SrMg2P2 (space group #164) by HSE06 → average volume per atom 23.1 Å3/atom
PdIn6Sn2 (space group Amm2) by r²SCAN+rVV10 → heat of formation -0.13 eV per atom
Sc3InS6 (space group #141) by HSE06 → theoretical electronic band gap 1.85 eV
Ag2HgGeTe2Se2 (space group C2) by r2SCAN → crystallographic density Dx 6.43 g/cm3, energy relative to competing phases 24 meV atom⁻¹, cohesion energy 2.64 eV per atom
Y2ZrO5 (space group #14), temperature: 300 by r2SCAN → κL,c(300 K) from DFT (r2SCAN) + phonon BTE 1.61 W m⁻¹ K⁻¹
CaSc3AsSe3 (space group #221) by PBEsol → average volume per atom 20.8 Å3/atom
GeAsSe (space group Pnna) by r²SCAN+rVV10 with the gap of HSE06, with independent particles → highest principal refractive index n_max (1550 nm) 3.07
AgSbTeO6 (space group #163) by phonons at Γ and the response to a field (r²SCAN) → zero-frequency dielectric constant ε(0) given to AMSET 8.8, polar phonon effective energy ħω_eff 40 meV
KGdThTe6 (space group #38) by r²SCAN+rVV10 → crystallographic density Dx 6.15 g/cm3, energy relative to competing phases 37 meV atom⁻¹, cohesion energy 4.17 eV per atom
Na2Te4O9 (space group #2) by r2SCAN → theoretical electronic band gap 3.51 eV
CaPb3Se4 (space group #65), (201) surface plane by r2SCAN → specific surface energy 0.26 J m⁻²
Y5GaTe5 (space group #12), temperature: 300 by Boltzmann equation in PET-MAD, on a structure that the potential relaxed and DFT didn't (remark: without scattering by electrons; metallic, and in good metals electrons carry most of the heat; the lattice part leaves out scattering by electrons, so may be too high) → phononic thermal conductivity κph parallel to the crystallographic b axis at 300 K from the BTE with a machine learning potential (MLP) 5.23 W m⁻¹ K⁻¹, κL along c at 300 K (MLIP-BTE) 2.86 W m⁻¹ K⁻¹
Ba2BiIrO6 (space group #148) by r²SCAN with the gap of HSE06, with independent particles → thin-film extinction coefficient (k) at λ = 365 nm 0.26, n (film, λ = 365 nm) 2.95
AgCdGaTe3 (space group C2221), (310) surface by r²SCAN+rVV10 → specific surface energy 0.39 J m⁻²
Ti2InC MAX phase by r2SCAN → degree of current spin polarization (negative when minority-spin dominated) 0.00 %, minimum plasma frequency over all directions 1.74 eV, free-carrier plasma frequency along the direction where it is highest 4.24 eV, ρλ product 19.9 10⁻¹⁶ Ω m², ρλ figure of merit along the optimum axis 14.4 10⁻¹⁶ Ω m², ρ0λ along the worst transport axis 85.2 10⁻¹⁶ Ω m²
As3Se2 (space group R-3m) by r²SCAN+rVV10 → theoretical electronic band gap 0.00 eV [measured: As3Se2 (amorphous): optical gap 1.85 eV (film, unimplanted, optical absorption)]
RbAuS3 (space group #15) by r²SCAN+rVV10 → theoretical electronic band gap 2.08 eV
Ti4Cd3 (space group #139), (001) surface plane by r2SCAN → specific surface energy 1.41 J m⁻²
Pd5Au2 (space group C2/m) by r2SCAN → heat of formation -0.06 eV per atom
Tb5SbTe5 (space group #12) by r²SCAN+rVV10 → crystallographic density Dx 7.45 g/cm3, energy relative to competing phases 1 meV atom⁻¹, density of states at the Fermi level 0.31 per eV per atom
Ni19Ge12 (space group C2) by r²SCAN, for the best-conducting or the mean polarisation (remark: above a zero of ε1 at 2.64 eV that is too damped to count) → first plasmon energy Ep (best-conducting or mean polarisation) 18.11 eV
WSeS (space group P-3m1) by HSE06 → theoretical electronic band gap 1.39 eV [measured: WSeS (P3m1): optical gap 1.9 eV (film, 1 layer, 0 K, photoluminescence)]
kesterite Ag2ZnGeS4 by r²SCAN, Reuss's bound at 300 K → bulk modulus in the Reuss approximation at T = 300 K from the r2SCAN meta-GGA 63.4 GPa
SrMgGa4 (space group #191) by r²SCAN, from the Fermi surface → average Drude plasma frequency 6.56 eV